Simulation summary

## BaCaTi$_{2}$O$_{6}$ (P4/mmm, tetragonal)
DFT-PBE results
electron effective mass: 0.60 m₀

## Al3SbAs2 (P3m1)
GLLB-SC results
electron effective mass: 0.13 m₀

## Pb$_{2}$SnTiO$_{6}$ (P4/mmm, tetragonal)
DFT-PBEsol results
remark: doubtful
electron effective mass: 0.71 m₀

## Cd$_{2}$HgS$_{2}$Se (Imm2, orthorhombic)
TASK results
electron effective mass: 0.15 m₀

## ordered Mg$_{0.25}$Zn$_{0.75}$Se (P3m1, trigonal)
DFT-PBE results
electron effective mass: 0.11 m₀

## ScAlO$_{3}$ (C2/c, monoclinic), external pressure of 4 GPa
DFT-r2SCAN results
electron effective mass: 2.50 m₀

## corundum-type Ga$_{2}$O$_{3}$
optB88-vdW results
electron effective mass: 0.23 m₀
experimental value: Ga2O3 (alpha (corundum, rhombohedral), R-3c): electron mass = 0.297 m_e (film, in the basal plane, infrared ellipsometry)

## ordered Na$_{0.25}$Rb$_{0.75}$H (Fmm2, orthorhombic)
DFT-PBE results
electron effective mass: 0.54 m₀

## Ga4Al2P3Sb3 (P-4m2)
DFT-PBE results
remark: doubtful: the gap is so narrow that the bands may be inverted
electron effective mass: 0.05 m₀

## AlBN$_{2}$ (P$\bar{4}$m2, tetragonal)
PW91 results
electron effective mass: 0.42 m₀

## K$_{4}$ZnP$_{2}$ (R$\bar{3}$m, rhombohedral)
DFT-PBEsol results
electron effective mass: 0.27 m₀

## KTlBr$_{2}$ (P$\bar{3}$m1, trigonal)
DFT-PBEsol results
electron effective mass: 0.37 m₀

## CdZnGe$_{4}$O$_{10}$ (Amm2, orthorhombic)
DFT-PBEsol results
electron effective mass: 0.21 m₀

## B2NP (P-6m2)
DFT (LDA) results
electron effective mass: 0.28 m₀

## Na2CO3 (C2/m), +2% uniaxial strain along [001]
mBJ results
electron effective mass: 3.42 m₀

## RbCl (Pm-3m), +1% biaxial strain in the (110) plane, other dimensions held
GLLB-SC results
electron effective mass: 0.42 m₀
experimental value: unstrained RbCl (Fm-3m): electron mass = 1 m_e (polaron mass, low magnetic field, approximate, cyclotron resonance)

## YLuSe2F2 (R-3m, no. 166), +0.8% biaxial strain in the (0001) plane
DFT-PBE results
electron effective mass: 0.52 m₀

## LiBiTi$_{2}$O$_{6}$ (R3, rhombohedral), under biaxial strain of +2% in the (0001) plane
r2SCAN+SOC results
electron effective mass: 1.31 m₀

## Na$_{3}$V$_{6}$N$_{11}$ (P4bm, tetragonal), uniaxially strained by -3% along [100], zero transverse strain
DFT-r2SCAN results
electron effective mass: 1.94 m₀

## MgGaAlSe$_{4}$ (I$\bar{4}$, tetragonal), external pressure of 1 GPa
DFT (LDA) results
electron effective mass: 0.19 m₀

## ordered Ga$_{0.5}$Al$_{0.5}$As (P3m1, trigonal)
DFT-r2SCAN results
electron effective mass: 0.16 m₀

## MgHgSeTe (R3m)
DFT-PBEsol results
remark: doubtful: the gap is so narrow that the bands may be inverted
electron effective mass: 0.04 m₀

## ZrGeO$_{4}$ (P$\bar{4}$m2, tetragonal)
MS2 results
electron effective mass: 0.26 m₀

## Sn4SSe3 (Pm), +2% uniaxial strain along [001]
rev-vdW-DF2 results
remark: doubtful
electron effective mass: 0.23 m₀